DFT results

ordered GaP$_{0.5}$As$_{0.5}$ (space group Cm, #8), +1% (010) biaxial strain by HISS -> calculated energy band gap 2.19 eV [lab value: unstrained GaP0.5As0.5 (alloy, F-43m): band gap 2.0 eV (300 K)]
ordered Ge$_{0.5}$Sn$_{0.25}$Si$_{0.25}$O$_2$ (space group Pmmm, #47) by DFT (r2SCAN) -> calculated energy band gap 2.35 eV
LaCuOSe (space group P4/nmm) by evGW@r2SCAN -> calculated energy band gap 3.00 eV [lab value: band gap 2.8 eV (powder, diffuse reflectance absorption edge)]
Ni3In (space group P63/mmc) by BLYP -> calculated energy band gap 0.00 eV [lab value: band gap 0 eV (a metal, no gap)]